Simulation summary

When Fe3Co4PtNi4 (Pmm2, #25) is calculated with DFT (LDA), the ΔHf is -0.04 eV per atom.
When CdZn5S3Te3 (P3m1, #156) is calculated with PET-OMAD-S (machine-learned potential), the min. optical phonon freq. at Γ (imag. as negative) is 23.57 cm-1.
We ran DFT-PBE on a 2D sheet of MoCl3 (molybdenum trichloride) (biaxial in-plane strain ε = +1.2%) and found that its ionization energy is 5.35 eV.
We ran DFT-PBEsol on CsLiTa2O6 (Fm-3m, #225) (pressure: 2.5 GPa) and found that its V/N is 12.8 Å³ per atom.
When BiPO4 (Cmcm) is calculated with DFT-PBEsol, the V/N is 13.3 Å³ per atom. As measured, BiPO4 (P21/m) has a volume of 13.44 Å³/atom (diffraction).
When MgCu2-type SrAl2 is calculated with DFT (r2SCAN), the V/N is 23.6 Å³ per atom.
We ran PET-OMat-S (machine-learned potential) on CoNiAl4 (R-3m, #166) and found that its ΔHf is -0.37 eV per atom.
We ran DFT-PBEsol on K2AuAs (Cmcm, #63) and found that its V/N is 28.8 Å³ per atom.
We ran PBE+D3(BJ) on SbAs7 (Pm, #6) (biaxial ε∥ = +1%, (100) plane) and found that its elastic strain energy is 1.090 meV/atom and its average in-plane stress (σxx + σyy)/2 (tensile > 0) is 0.770 GPa.
We ran PBE+D3(BJ) on Al4TeSeS2 (P3m1, #156) (12% unlike-species pairs, P3m1 ordering) and found that its density is 3.240 g cm⁻³, its mean nearest-neighbour distance is 2.438 angstrom, its cell length a is 3.724 angstrom and its length of lattice vector c is 32.31 angstrom.
When CsCd4P3 (R-3m, #166) is calculated with DFT (LDA), the bulk elastic modulus is 57 GPa.
When TiSSe (P-6m2, #187) (using the MoSSe cell parameters) is calculated with SCAN, the DOS near EF (about ±0.2 eV) is 0.278 states/eV per atom.
We ran rSCAN on Pb2BiTaO6 (Amm2, #38) (+3.38% shear deformation between [001] and [100]) and found that its calculated minimum direct band gap is 2.247 eV.
We ran DFT-PBEsol on Ta8N5 (P4/mmm, #123) and found that its cell length a is 4.310 angstrom, its length of lattice vector c is 8.678 angstrom, its density is 15.63 g cm⁻³ and its mean nearest-neighbour distance is 2.159 angstrom.
When double perovskite Sr2ZnMoO6 (I4/m, #87) is calculated with DFT-PBEsol, the static k value is 34.7.
When Al2TaNbS8 (C2, #5) (biaxial ε∥ = +1.5%, (001) plane) is calculated with DFT-PBEsol, the calculated VBM–CBM gap is 1.47 eV.